Computed values

Task: estimate the LDA result for delta′-NbN (P63/mmc).
Answer: density of states within about 0.4 eV of the Fermi energy 0.209 states/eV per atom

Q: What does PBEsol give for the ordered PbS0.5Se0.5 (0 1 0) surface (C2/m) (10.5 Å slab)?
A: The calculated bandgap energy is 0.00 eV.
When bulk PbS0.5Se0.5 (alloy, Fm-3m) is measured, the band gap is 0.33 eV (300 K).

Q: What does HSE06@PBE give for LaYI6 (R3)?
A: The calculated bandgap energy is 4.19 eV.

Q: What does PBEsol give for the (010) surface of TaWMo2Si8 (Cmm2) (7.9 Å film)?
A: The surface energy is 2.48 J m-2.

Q: What does PBEsol give for the In3PAsSb (0 1 0) surface (Imm2) (8.7 Å slab)?
A: The VBM depth below vacuum is 4.71 eV.

Q: What does PBEsol give for an I_Se center (site 4 of 4) in a sheet of BiSb3Se4Te2 (1-in-8 replacement) (remark: doubtful)?
A: The work function Φ is 4.63 eV.

Q: What does PBE+D3(BJ) give for an isolated sheet of Pt2SSe2Te (P3m1) (number of layers: 2)?
A: The density of states within about 0.2 eV of the Fermi energy is 0.248 states/eV per atom.

Q: What does PW91 give for the zinc blende CdS (1 1 0) surface (8.4 Å slab) (remark: doubtful: it includes the strain energy of another functional's geometry)?
A: The surface energy is 0.35 J m-2.